We ran GLLB-SC on ordered Ga$_{0.5}$Al$_{0.5}$N in Pca2$_1$ and found that its direction-averaged hole mass m$_h$ (harmonic mean) is 0.689 m₀.
When VW$_3$Se$_8$ in Pmm2 (-0.5% biaxial strain parallel to (010)) is calculated with GFN1-xTB (tight binding), the V/N is 18 Å^3/atom.
We ran HSE06+D3 on CF$_4$ (perfluoromethane) in C2/c (under 2 GPa pressure) and found that its frequency of the lowest Γ-point optical mode (negative values denote imaginary frequencies) is 56.06 cm⁻¹.
When TiFePb2O6 in Fm-3m is calculated with DFT-PBEsol (remark: doubtful), the formation energy per atom is -1.8 eV per atom.
When C5RuSe5 in C2/c is calculated with DFT-HSE06, the electron band mass is 2.70 m₀.
We ran MN15-L on CIN in R3m (under 2 GPa pressure) and found that its electron band mass is 0.70 m₀.
When Ca$_2$FePbO$_6$ in I4/m (lattice fixed to that of Sr$_2$FePbO$_6$) is calculated with r2SCAN-L, the density of states within about 0.2 eV of the Fermi energy is 0.207 states/eV per atom, the spin polarization near E$_F$ is -15.30 % and the largest local spin magnetic moment μ$_{spin}$ is 2.516 Bohr magnetons.
Measurements on unstrained Nb2O5 (phase not stated) find an electron mass of 3 m_e (density-of-states). We ran GLLB-SC on R-niobia (-1.2% uniaxial strain parallel to [001]) and found that its electron band mass is 0.71 m₀.
When Rb$_2$K$_2$Ag$_2$AsP in P1 (P1 ordering, 50% unlike pairs) is calculated with DFT-r2SCAN, the calculated band-gap energy is 1.5 eV.
We ran WC on Ir$_2$AgZn$_5$ in I4/mmm and found that its density of states within about 0.2 eV of the Fermi energy is 0.377 states/eV per atom.
We ran optB86b-vdW on Ru$_3$Pt$_2$Ni in P3m1 (remark: doubtful: it includes the strain energy of another functional's geometry) and found that its formation energy per atom is 0.1 eV per atom.
When Sn$_8$Ge$_3$Pb$_5$ in Pm is calculated with SG4, the density of states within about 0.4 eV of the Fermi energy is 0.197 states/eV per atom.
When V$_3$As$_2$ in P4/m is calculated with DFT-r2SCAN (remark: doubtful), the magnetic moment is 0.2 μB/atom.
When ScIrNiGa in P6$_3$mc is calculated with DFT-r2SCAN, the density of states within about 0.2 eV of the Fermi energy is 0.556 states/eV per atom.
We ran SevenNet-l3i5 (machine-learned potential) on Ba$_2$IrAu in R3m and found that its elastic constant C$_{11}$ is 64.71 GPa, its elastic constant C$_{12}$ is 57.19 GPa, its elastic constant C$_{13}$ is 0.03 GPa, its elastic constant C$_{33}$ is 0.03 GPa and its elastic constant C$_{44}$ is -0.02 GPa.
When Ta$_3$Ir$_2$PdGaAlIn in Pm (under uniaxial strain of +1.5% in the [001] direction, other dimensions fixed) is calculated with DFT-PBEsol, the density of states within about 0.2 eV of the Fermi energy is 0.456 states/eV per atom, the E(ε) − E(0) is 3.332 meV/atom and the axial stress under uniaxial loading (tensile positive) is 4.707 GPa.
We ran DFT-PBEsol on Mg$_3$Pt$_2$Ga$_4$ in C2/m and found that its formation energy per atom is -0.6 eV per atom.
Measurements on Ge0.9Sn0.1 (alloy, Fd-3m) find a smallest direct gap of 0.53 eV (film, 59 nm, 82 K, photovoltage spectroscopy). When ordered Ge$_{0.9}$Sn$_{0.1}$ in I$\bar{4}$ is calculated with DFT-HSE06, the calculated band-gap energy is 0.5 eV.
Experiment gives C14H10N4O4 (P-1) at ambient pressure a volume of 10.53 Å³/atom (298 K, diffraction). When C14H10N4O4 in P-1 (at 2 GPa) is calculated with r2SCAN+D3(BJ), the V/N is 9 Å^3/atom.
When MnI$_3$ (manganese(III) iodide) in P6$_3$/mcm (+−+− spin arrangement) is calculated with rev-vdW-DF2, the magnetic moment is 0.0 μB/atom.
We ran DFT-HSE06 on Ba$_2$Mg$_6$Si$_2$Ge in Imm2 (remark: doubtful: it includes the strain energy of another functional's geometry) and found that its formation energy per atom is -0.3 eV per atom.
In the lab, ZrN (Fm-3m) shows a shear modulus of 160 GPa, a Young's modulus of 510 GPa (fcc), a C11 of 471 GPa (rock salt) and a C12 of 88 GPa (295 K, neutron scattering). We ran DFT-r2SCAN on cubic zirconium(III) nitride and found that its density of states within about 0.2 eV of the Fermi energy is 0.323 states/eV per atom, its mean Fermi velocity ⟨v$_F$⟩ is 10.48 10⁵ m/s, its G$_{Hill}$ is 159.4 GPa, its VRH Young's modulus is 398.1 GPa, its elastic constant C$_{11}$ is 560.5 GPa and its elastic constant C$_{12}$ is 116.1 GPa.
When Pb$_2$FeTaO$_6$ (lead ferrotantalate) in P4/mmm is calculated with r2SCAN+SOC (remark: not the ground state; doubtful: the k-mesh, or the interpolation on it, may be too coarse), the magnetic moment is 0.5 μB/atom.
We ran DFT-PBEsol on Pb$_2$HgSSe$_2$ in I4mm and found that its density of states within about 0.2 eV of the Fermi energy is 0.204 states/eV per atom.